Simulation summary

PBEsol run on orthorhombic W2CrCN2 (Amm2) finished: density of states within about 0.2 eV of the Fermi energy = 0.445 states/eV per atom
PBE run on orthorhombic SnCuAg2 (Pmm2), uniaxial [010] strain of +2%, laterally clamped finished: density of states within about 0.2 eV of the Fermi energy = 0.278 states/eV per atom, strain energy = 2.640 meV atom⁻¹, uniaxial stress σ (positive in tension) = 1.947 GPa
MACE-MPA-0+D3(BJ) (machine-learned potential) run on diaspore (HAlO2) (Pnma) finished: formation energy = -2.53 eV atom⁻¹; vs expt.: formation enthalpy = -999 kJ/mol (diaspore, 298 K)
AM05 run on Ca2BiNbO6 (Amm2), on the lattice of Sr2BiNbO6 finished: effective mass of electrons = 1.11 m_e
PBEsol run on B2 MgLu (Pm-3m) finished: density = 6.644 g/cc, avg. NN distance rNN = 3.186 Å, unit-cell edge length a = 3.679 Å, Lu-site bond length averaged over the 8 nearest neighbours = 3.186 Å; vs expt.: a = 3.727 Å (CsCl type, 298 K)
GFN1-xTB (tight binding) run on 1T-TiS2 (P-3m1), -1% biaxial strain in the (0001) plane (remark: doubtful: it relaxed to a cell whose proportions differ from the given one's by over 8%) finished: strain energy = 1.338 meV atom⁻¹, avg. in-plane stress (+ = tension) = -1.302 GPa
LDA run on tetragonal SrLi2GeS4 (I-42m), under biaxial strain of -1.6% in the (001) plane finished: unit-cell edge length a = 6.350 Å, c = 7.708 Å, density = 3.231 g/cc, avg. NN distance rNN = 2.343 Å, shortest Sr–neighbor distance in the first coordination shell = 2.979 Å, maximum distance from Sr to its first-shell neighbors = 3.146 Å; vs expt.: unstrained SrLi2GeS4 (tetragonal, I-42m): density = 3.027 g/cm³ (X-ray density); unstrained SrLi2GeS4 (I-42m): a = 6.542, c = 7.751 Å (293 K, diffraction)
BLYP run on rhombohedral FeBS3 (R-3c) finished: density of states within about 0.2 eV of the Fermi energy = 0.495 states/eV per atom